We ran HSE06 on Al4CuPtCa2 (Amm2) (on the lattice of Ba2PtCuAl4) and found that its density of states within about 0.2 eV of the Fermi level is 0.408 states/eV per atom.
In experiments on unstrained MnGe (B20, P213), the ordered moment is 1.81 μB (for Mn, neutron powder diffraction). We ran SCAN on MnGe (Pm-3m) (on the lattice of MnSi) and found that its density of states within about 0.2 eV of the Fermi level is 0.795 states/eV per atom, its mean Fermi velocity is 3.375 10⁵ m/s, its spin polarisation near the Fermi level is -77.21 % and its largest spin moment on one atom is 0.876 μB.
We ran HSE06 on Mg2HfGa (P4/mmm) and found that its density of states within about 0.2 eV of the Fermi level is 0.317 states/eV per atom, its mean Fermi velocity is 6.743 10⁵ m/s, its shear modulus (Hill average) is 52.21 GPa, its Young's modulus (Hill average) is 127.8 GPa, its elastic constant C11 is 123.5 GPa and its elastic constant C12 is 75.24 GPa.
In the lab, SnMg2 (Fm-3m) shows a shear modulus of 34.2 GPa (single crystal, isotropic average of measured single-crystal elastic constants), a C11 of 82.4 GPa, a C12 of 20.8 GPa (300 K) and a C44 of 36.6 GPa. When antifluorite SnMg2 (Fm-3m) is calculated with PBEsol, the density of states within about 0.2 eV of the Fermi level is 0.080 states/eV per atom, the shear modulus (Hill average) is 28.85 GPa, the Young's modulus (Hill average) is 71.03 GPa, the elastic constant C11 is 76.80 GPa, the elastic constant C12 is 27.62 GPa and the elastic constant C44 is 32.10 GPa.